First-principles data

r²SCAN predicts that the (010) surface of Zr2NiSi2 [C2/m] (7.7 Å film) has a density of states within about 0.2 eV of the Fermi level of 0.672 states/eV per atom.
HISS predicts that bcc Hf has a volume of 23.3 Å³/atom. Experiment gives Hf (P63/mmc) a volume of 22.35 Å³/atom (diffraction).
r2SCAN+SOC predicts that Ag$_\text{Ir}$ (next to 1 Au and 6 La) in Au1 Co1 Ir2 La6 [R3] (1/6 substitution) has a density of states within about 0.4 eV of the Fermi level of 0.854 states/eV per atom.
PBEsol+SOC gives Al4 Ir2 Mn1(0001) surface [R$\bar{3}$m] (thickness t = 20.1 Å) a work function of 4.18 eV.
PBEsol+DMFT gives In$_\text{Sn}$ in Cu1 Ni1 Sn2 [P$\bar{3}$m1] (1/18 substitution) a largest lasting moment of a d shell in the paramagnet of 0.049 μB and a largest instantaneous moment of a d shell of 0.947 μB.
rMS-RPBEl gives Ag1 Ga2 Sc2(010) surface [C2/m] (thickness t = 6.3 Å) a density of states within about 0.2 eV of the Fermi level of 0.941 states/eV per atom.
HISS gives Co2 Cr1 [Cmcm] a theoretical band gap of 0.00 eV.
rMS-RPBEl gives neutral V$_\text{Pa}$ in P2 Pa1 [P4/nmm] (P-rich environment, 24 atoms per supercell) (remark: doubtful: it includes the strain energy of another functional's geometry) a defect formation energy of 2.37 eV.